Computed values

At the SevenNet-l3i5+D3(BJ) (machine-learned potential) level, BaSrSn2O4 (space group #4) shows a S-wave velocity of the polycrystalline material of 1.910 km s⁻¹ and a Debye temperature (elastic) of 239.2 K. At the MACE-MPA-0 (machine-learned potential) level, CdHg2SeTe2(11-20) surface (space group #156) (9.2 Å film) shows a surface formation energy of 0.11 J/m^2. According to PBE+D3, In4AlP3SbAs (space group #6) (remark: doubtful: it includes the strain energy of another functional's geometry) has a formation enthalpy of -0.20 eV per atom. According to DFT-LDA, RbK2TaO8 (space group #82) (remark: doubtful: it includes the strain energy of another functional's geometry) has an E_mix (ref. K3TaO8 and Rb3TaO8, both I-42m) of 2.219 meV atom⁻¹. At the MACE-MPA-0+D3(BJ) (machine-learned potential) level, a Ge atom occupying an As lattice site in K2Be2AsP (space group #187) (1 in 4) shows a substitutional energy of 1.85 eV. At the MACE-MPA-0 (machine-learned potential) level, Zn2CdHg3Te6 (space group Cm) shows an incompressibility of 37 GPa. At the DFT (PBE) level, the (001) surface of WGe (space group P213) (12.5 Å film) shows a D(E) averaged from about 0.2 eV below to about 0.2 eV above EF of 0.589 states/eV per atom. At the MS2 level, the (010) surface of Al4P3As (space group Cm) (9.8 Å film) shows an ionisation energy of 5.88 eV. According to DFT (PBEsol), SrPbGe2O6 (space group #123) has a formation enthalpy of -1.87 eV per atom. According to optB86b-vdW, an isolated sheet of WMoTe4 (space group #31) (3 layers) has an electron work function of 4.59 eV. At the r2SCAN meta-GGA level, MgCd3O4 (space group #221) shows an incompressibility of 152 GPa. At the DFT (PBE) level, nickel diantimonide(1 0 0) surface (space group #58) (13.1 Å film) shows an electron work function of 4.41 eV. According to DFT (PBEsol), a Zr atom occupying a W lattice site in TaWMoN3 (space group #156) (1 in 4) has a D(E) averaged from about 0.4 eV below to about 0.4 eV above EF of 0.381 states/eV per atom. According to DFT-LDA, Al2PAs (space group #160) (remark: doubtful: it includes the strain energy of another functional's geometry) has a formation enthalpy of -0.55 eV per atom. According to LAK, R8 silicon has a calculated minimum direct band gap of 1.442 eV. In the lab, Si (phase not stated) shows a smallest direct gap of 3.4 eV (4.2 K, at Γ point). At the DFT (PBEsol) level, CoNiSi2(1 1 0) surface (space group #25) (8.6 Å film) shows a magnetization M of 0.00 μB/atom. According to DFT-LDA, the (0001) surface of Rh2O3 (space group R-3c) (9.2 Å film) has an ionisation energy of 5.32 eV. According to PBE0@PBE, the (010) surface of BaNCSCl (space group P21/m) (4.6 Å film) has a calculated minimum direct band gap of 6.083 eV. According to DFT (PBE), silver pertechnetate (space group #88) has an atomic volume of 14.6 Å³/atom. As measured, AgTcO4 (I41/a) has a volume of 13.84 Å³/atom (100 K, diffraction). At the r2SCAN meta-GGA level, In5NP3As(0 1 0) surface (space group #44) (6.1 Å film) shows an average nearest-neighbor distance of 2.433 Å, a vertical distance between the film's topmost and bottommost nuclei of 4.836 Å and a shortest interatomic distance of 2.165 Å. At the DFT (PBE) level, PdPtTe2(11-20) surface (space group #164) (10.5 Å film) shows an electron work function of 4.58 eV. At the r2SCAN meta-GGA level, a W atom occupying a Nb lattice site in orthorhombic perovskite potassium niobate (under -1% of biaxial strain in the (100) plane, 25% W) (remark: doubtful: the moment doesn't fit the electron count, so bands are partly filled on this k-mesh) shows a calculated maximum bandgap in the neighbourhood of the Fermi energy of 1.734 eV and a calculated HOMO-LUMO gap of 0.000 eV. At the DFT (PBE) level, an isolated sheet of boron nitride (space group #42) (2 layers) shows an ionisation energy of 5.75 eV. According to SCAN, NaAgH2F4(0 1 0) surface (space group #12) (8.8 Å film) (remark: doubtful: it includes the strain energy of another functional's geometry) has a surface formation energy of 0.28 J/m^2.